DFT results

With r²SCAN+D3(BJ), we obtain for VOCl (space group Pmmn) (-2.4% biaxial strain in the (001) plane, other dimensions held) a density of electronic states g(E) within roughly 0.2 eV on either side of the Fermi level of 0.241 states/eV per atom, a spin polarization near the Fermi level of 100 %, a max. atomic spin moment m$_s$ of 1.872 μ_B, a total energy per atom referenced to zero strain of 14.17 meV atom⁻¹ and a direction-averaged in-plane stress σ$_{ip}$ (positive for tension) of -5.526 GPa. Experimentally, VOCl (Pmmn) has an ordered moment of 1.3 μB (for V, roughly, at 2 K, by neutron diffraction, on a powder).